First-principles data

We ran optB86b-vdW, Reuss's bound, as under hydrostatic pressure on CoCO3 in R-3c and found that its bulk modulus B0 is 125 GPa. Measurements on it find a bulk modulus of 125 GPa (calcite structure, powder, 300 K, high-pressure energy-dispersive XRD).
We ran PBE on CaTi2O4-type MgCr2O4 (remark: in its own antiferromagnetic order) and found that its net spin moment is 0.00 μB/atom.
We ran r²SCAN+D3 on C15 HfCo2 in Fd-3m and found that its mean atomic volume is 13.4 Å^3/atom. In the lab, HfCo2 (Fd-3m) shows a volume of 13.68 Å³/atom (diffraction).
We ran PBEsol on LiI in Fm-3m and found that its static dielectric constant κ is 14.2. In experiments on it, the static permittivity is 16.904 (300 K).